Li₂CdSiSe₂Te₂ (Fmm2, orthorhombic) by DFT (r2SCAN) -> atomic volume 27.2 Å3/atom
Cs3RbSe2 (Fmmm) by DFT-PBEsol -> atomic volume 46.3 Å3/atom
FeCu₂Ga (P4/mmm, tetragonal) by DFT-PBEsol -> atomic volume 11.8 Å3/atom
V2PdAgS4 (P312) by PET-MAD-S 1.6 (machine-learned potential) -> atomic volume 16.5 Å3/atom
CsKTeSe (P3m1, trigonal) by DFT-PBEsol -> atomic volume 41.7 Å3/atom
Y₃RuSn₃Ge₂ (P6̄2m, hexagonal), -1.5% uniaxial deformation along [11̄00] by DFT (r2SCAN) -> atomic volume 22.7 Å3/atom
Cu4ZnGe (P-1) by PET-OMat-S (machine-learned potential) -> atomic volume 13.0 Å3/atom
MoRh₆Ga (P4/mmm, tetragonal), -1.2% uniaxial deformation along [100] by hybrid DFT (HSE06) -> atomic volume 13.6 Å3/atom
HfCo2Al (P4/mmm) by DFT (r2SCAN) -> atomic volume 13.6 Å3/atom
Zr₂Si (I4/mmm, tetragonal) by DFT (r2SCAN) -> atomic volume 19.5 Å3/atom; vs experiment: Zr2Si (I4/mcm): volume = 19.39 Å³/atom (diffraction)
orthorhombic WB, +0.8% uniaxial deformation along [010] by hybrid DFT (HSE06) -> atomic volume 10.3 Å3/atom; vs experiment: unstrained WB (I41/amd): volume = 10.27 Å³/atom (diffraction)
LiHgPS₄ (I4̄, tetragonal) by BEEF-vdW -> atomic volume 24.5 Å3/atom